optB86b-vdW gives Hf4CN2 in I4/mmm a D(E) averaged from about 0.2 eV below to about 0.2 eV above EF of 0.472 states/eV per atom.
DFT (r2SCAN) predicts that tetragonal LaHfRh2 in P4/mmm, #123 has a D(E) averaged from about 0.2 eV below to about 0.2 eV above EF of 0.755 states/eV per atom, a mean Fermi speed of 3.431 10⁵ m/s, an unscreened plasma energy averaged over polarisation directions of 4.537 eV, a ħω_p,ab of 4.489 eV, a bare c-axis plasma frequency ωp,c of 4.630 eV and a ⟨ρλ⟩ (orientational average) of 11.14 10⁻¹⁶ Ω m².
SevenNet-0 (machine-learned potential) gives Pb2BO3Br in P321 an elastic modulus C44 of 7.46 GPa, a Poisson's ratio νH in the Hill approximation of 0.325, a polycrystalline longitudinal elastic wave velocity vl of 2.650 km/s, a transverse acoustic velocity vT in polycrystalline form of 1.349 km/s and a Debye characteristic temperature from elastic data of 161.5 K.
DFT (r2SCAN) gives tetragonal AgCd2GaSe4 in I-42m, #121 a hole effective mass (harmonic mean over directions) of 0.273 m₀, a G_VRH of 16.74 GPa, a Young's modulus (Voigt–Reuss–Hill average) of 45.58 GPa, an elastic modulus C11 of 69.72 GPa and an elastic modulus C12 of 48.28 GPa.
hybrid DFT (HSE06) predicts that CuAu-I-type PtMn has a D(E) averaged from about 0.4 eV below to about 0.4 eV above EF of 0.245 states/eV per atom and a highest spin magnetic moment among all atomic sites of 4.410 μ_B. Experiment gives it an ordered moment of 4.3 μB (for Mn, neutron diffraction).
r2SCAN+D3(BJ)-ATM gives TaMo3 in Immm a D(E) averaged from about 0.2 eV below to about 0.2 eV above EF of 0.437 states/eV per atom and a mean Fermi speed of 7.666 10⁵ m/s.
LDA (VWN) gives YBiO2I2 in P4mm (+3% biaxial strain in the (001) plane, other dimensions held) a calculated energy gap of 1.49 eV.
PET-OMat-S (machine-learned potential) predicts that CrB-type WB has a softest optical mode frequency at q = 0 (negative if unstable) of 150.8 1/cm.
DFT (LDA) predicts that InGaAs2 in P3m1 (on the lattice of InGaSb2) has a calculated energy gap of 0.00 eV. Experimentally, Ga0.5In0.5As (alloy, F-43m) has a band gap of 0.72 eV (polycrystal, 300 K, direct, n = 5e16 to 2.5e18 cm-3, photoconductivity).
HISS predicts that triclinic Ca2Sn3Zn in P1, #1 has a volume per atom of 26.5 Å³/atom.
MACE-MPA-0 (machine-learned potential) gives Gd2S3-type Sc2O3 in Pnma a volume per atom of 10.7 Å³/atom. Measurements on Sc2O3 (Ia-3) find a volume of 11.89 Å³/atom (296 K, diffraction).
PET-OMat-S (machine-learned potential) gives orthorhombic CrRh5 in Cmmm, #65 an incompressibility of 215 GPa.